crystal	space group	functional	result	measured
Ba2Cd	C2/m	DFT-r2SCAN	volume per atom 47.2 A^3/atom	Ba2Cd (I4/mmm): volume = 46.23 Å³/atom (diffraction)
ordered BaEuIn0.5Ga1.5Al2	#107	DFT-r2SCAN	N(E) within ~0.4 eV of E_F 0.883 states/eV per atom; spin polarization near the Fermi level 75.25 %; Voigt–Reuss–Hill shear modulus 23.67 GPa; polycrystalline Young's modulus (Hill) 57.35 GPa; elastic stiffness constant C11 84.75 GPa; elastic stiffness constant C12 3.14 GPa	-